DFT results

AuNi3 (Pm-3m)
functional: HISS
density of states within about 0.2 eV of the Fermi level: 0.670 states/eV per atom
spin polarisation near the Fermi level: -62.04 %
shear modulus (Hill average): 150.7 GPa
Young's modulus (Hill average): 342.9 GPa
elastic constant C11: 349.1 GPa
elastic constant C12: 61.93 GPa

trigonal ordered AlP0.5As0.5 (#156)
functional: PET-OMat-S (machine-learned potential)
remark: without LO-TO splitting
highest zone-center phonon: 451 cm-1

Ga4PAsSb2 (Pmm2)
functional: PET-OMat-S (machine-learned potential)
formation energy: -0.21 eV/atom

monoclinic Y2SrF8 (#12), -1.5% strain along [001], no Poisson relaxation
functional: HSE06+BSE
binding energy of the lowest direct exciton: 1.701 eV
energy of the lowest bright exciton: 7.824 eV
refractive index at 589 nm with excitons: 1.638

monoclinic TiSe2I2 (#12)
functional: PET-OMat-S+D3(BJ) (machine-learned potential)
volume: 28.6 Å³/atom

tetragonal InPdCa2N (#123)
functional: DFT-r2SCAN
density of states within about 0.2 eV of the Fermi level: 0.637 states/eV per atom

triclinic NbTe2Br2 (#2), +3% isotropic strain within the (001) plane
functional: PET-OMat-S+D3(BJ) (machine-learned potential)
remark: without LO-TO splitting
highest zone-center phonon: 251 cm-1

orthorhombic InLaSe3 (#62)
functional: DFT-PBEsol
transverse speed of sound in a polycrystal: 1.814 km/s
elastic Debye temperature: 205.1 K

wurtzite AlP (#186)
functional: DFT-PBEsol
calculated band gap: 1.82 eV
experiment: AlP (phase not stated): band gap 2.45 eV (approximate)

hexagonal LiO (#187), shear strain of +3% between the [0001] and [11-20] directions
functional: EV93
calculated smallest direct gap: 2.852 eV
experiment: unstrained LiO (P63/mmc): optical gap 3.0 eV (powder, 295 K, UV/Vis diffuse reflectance)

KLaSe2 (P-3m1)
functional: DFT-PBEsol
elastic Debye temperature: 206.9 K

rhombohedral Sn2CdAs2 (#166)
functional: DFT-PBEsol
bulk modulus: 58 GPa

BaSr2S3 (Immm)
functional: GW (G0W0@PBEsol)
calculated smallest direct gap: 3.075 eV

Fe2Ga3 (P-3m1)
functional: optB88-vdW
remark: doubtful: it includes the strain energy of another functional's geometry
formation energy: -0.12 eV/atom

tetragonal ZnCuAgSiTe4 (#82)
functional: DFT-r2SCAN
calculated band gap: 0.45 eV

monoclinic As2Se3 (#12), +1.5% uniaxial deformation along [100]
functional: evGW0@r2SCAN
calculated band gap: 1.18 eV
experiment: unstrained As2Se3 (amorphous): optical gap 1.75 eV (approximate)